Calculated properties

Calculations on wurtzite-derived BeSiN2 (uniaxially strained by -2.4% along [010], zero transverse strain) with GGA-PBEsol yield a wavenumber of the lowest-lying optical phonon at the Brillouin zone centre (negative if imaginary) of 288.5 cm⁻¹, a direction-averaged optical dielectric constant of 4.592 and a n∞ (orientational average) of 2.143.
With HSE06+BSE, we obtain for La2AsPO8 [I-4, No. 82] (uniaxially strained by +2% along [100], zero transverse strain) (remark: doubtful) an EB of the lowest-lying direct exciton of 1.023 eV, an energy of the lowest optically active exciton of 5.465 eV and an index of refraction at 589 nm (excitons included) of 1.928.
Calculations on PrPtPdIn [P63mc] with r2SCAN+SOC yield a calculated E_gap of 0.00 eV.
In the lab, C5FeO5 (C2/c) shows a = 11.71, b = 6.8, c = 9.28 Å (X-ray diffraction, on the paper's own axes). With HSE06+D3, we obtain for C5FeO5 [C2/c] (-2% biaxial strain in the (001) plane) a lattice parameter a of 11.50 Å, a b of 6.610 Å, a c lattice constant of 9.453 Å, a density ρ of 1.900 g/cm3, an average nearest-neighbor distance of 1.202 Å and a minimum distance from Fe to its nearest neighbors of 1.781 Å.
Calculations on Hf5Rh [C2/m] (on the lattice of Ta5Rh) with GGA-PBEsol yield a calculated E_gap of 0.00 eV.
Calculations on Ca2ScFe3O8 [Cm, No. 8] with MACE-MPA-0 (machine-learned potential) yield a volume of 11.4 Å³/atom.
Calculations on Ba4W2SO7 [C2/m, No. 12] with GGA-PBEsol yield a K0 of 118 GPa.
Calculations on W4V3 [R-3m, No. 166] with HSE06 yield a calculated E_gap of 0.00 eV.